Calculated properties

1. Br$_{8}$Cs$_{4}$FeLi (P4/mmm, #123), ε$_{biax}$ = +3% in the (001) plane: PBEsol net magnetization 0.21 μB/atom
2. HfSn3O8 (P2/m): PBEsol computed direct gap E$_{g}$,dir 1.558 eV
3. Cu$_{2}$S$_{3}$Sn (Cc, #9), ε$_{biax}$ = +1.2% in the (001) plane: r2SCAN strain energy per atom 2.280 meV/atom, average in-plane stress (tensile positive) 1.509 GPa
4. ordered Ba$_{0.25}$Ca$_{0.75}$O (C2/m, #12): MACE-MPA-0 (machine-learned potential) bulk modulus B 82 GPa
5. sinoite (N$_{2}$OSi$_{2}$), +1.2% [100] uniaxial strain: LDA lattice parameter a 8.994 Å, b lattice parameter 5.474 Å, c-axis length 4.837 Å, mass per unit volume 2.795 g/cc, nearest-neighbor distance averaged over all atoms 1.666 Å, shortest bond length from Si to its first coordination sphere 1.631 Å; vs measured: N2OSi2 (Cmc21): a = 8.872, b = 5.492, c = 4.849 Å (diffraction, on the paper's own axes); unstrained N2OSi2 (sinoite, Cmc21): density 2.84 g/cm³ (calculated density)
6. Ag$_{2}$BiLi$_{4}$Sb (P4/nmm, #129), +1% [100] uniaxial strain: MS2 DOS near E$_{F}$ (about ±0.4 eV) 0.172 states/eV per atom
7. Cs2Pb2Br3I3 (Cmmm): PBE hole conductivity effective mass (directional harmonic mean) 0.151 m_0
8. TaB (Fm-3m): WC (remark: without LO-TO splitting) top zone-centre optical mode 602 cm⁻¹
9. SiGe (Imm2), -0.75% biaxial strain in the (100) plane: HSE06@PBE computed direct gap E$_{g}$,dir 1.622 eV
10. O3-type CoNaO$_{2}$: PBE V/N 9.7 Å^3/atom
11. AlLa$_{2}$O$_{6}$Ru (P4/mmm, #123): MACE-MPA-0 (machine-learned potential) V/N 11.9 Å^3/atom
12. MoTa$_{6}$ (C2/m, #12), +2% [010] uniaxial strain: PBEsol DOS near E$_{F}$ (about ±0.2 eV) 1.102 states/eV per atom, strain energy per atom 3.895 meV/atom, uniaxial normal stress (compression negative) 3.729 GPa